With mBJ, we obtain for Ba₄Al₆O₁₂S (space group I-43m) an electron band mass of 0.52 m_e.

With HSE06+D3(BJ), we obtain for C₆H₄F₈N₂O₆ (space group P-1) a V/N of 11 Å^3/atom. As measured, it has a volume of 11.69 Å³/atom (293 K, diffraction).

With DFT (r2SCAN), we obtain for Mn₂Fe₂Ge₂N (space group C2/m) a calculated band gap of 0.0 eV.

With DFT (r2SCAN), we obtain for rhombohedral UCdO₄ (+4.5% biaxial strain in the (0001) plane, other dimensions held) a lowest optical phonon frequency at Γ (imaginary shown as negative) of 67.47 cm^-1, an average electronic part of the relative permittivity of 6.316, an isotropically averaged refractive index n(λ → ∞) of 2.513 and a refractive index difference n_e − n_o of -0.285.

Calculations on Cs₂CuBrCl₆ (space group I4/mmm) (+3% shear strain between [001] and [100]) with DFT (r2SCAN) yield an electron band mass of 0.41 m_e.

Calculations on Sn₃PtS₆Se₂ (space group P3m1) with rev-vdW-DF2 yield a calculated band gap of 0.2 eV.

With SevenNet-l3i5 (machine-learned potential), we obtain for MnCoNi₆ (space group Pmm2) (+1.5% uniaxial strain along [001]) an elastic strain energy of 1.751 meV/atom and a stress along the uniaxial loading direction (positive for tension) of 3.398 GPa.

Calculations on Ti5Al3C (space group P63/mcm) with PET-OMAD-S (machine-learned potential) (remark: without LO-TO splitting) yield a top zone-centre optical mode of 695 cm^-1.

Calculations on PuGa₂ (space group P6/mmm) (+0.75% biaxial strain in the (11-20) plane) with DFT-PBEsol yield a unit-cell edge length a of 4.531 Å, a c-axis lattice parameter of 3.284 Å, a calculated density of 10.98 g/cm^3, a mean distance to the closest neighbouring atom of 2.757 Å, a smallest first-neighbour distance of gallium of 2.599 Å and a distance from gallium to the furthest atom in its first coordination sphere of 2.625 Å. Experiment gives unstrained PuGa2 (AlB2 type, P6/mmm) a = 4.248, c = 4.107 Å. Experiment gives unstrained PuGa2 (AlB2 type, P6/mmm) a density of 9.77 g/cm³ (X-ray).

With r²SCAN+D3(BJ), we obtain for thiourea (CH₄N₂S) (space group Pnma) (+2.4% uniaxial strain along [001], other dimensions held) (remark: doubtful) a direction-averaged hole mass m_h (harmonic mean) of 1.351 m_e.

Calculations on Sc₃InAl₂N₆ (space group Amm2) (on the lattice of Sc3InGa2N6) with hybrid DFT (HSE06) yield a calculated band gap of 1.9 eV.

Calculations on Ba₂YFe₃O₈ (space group P4/mmm) with vdW-DF-cx yield a density of states within about 0.4 eV of the Fermi energy of 0.420 states/eV per atom, a spin polarization around the Fermi energy of -41.90 % and a maximum spin magnetic moment on a single atom of 3.639 Bohr magnetons. When Ba2YFe3O8 (P4/mmm) is measured, the ordered moment is 3.49 μB (for Fe, 295 K, neutron powder diffraction).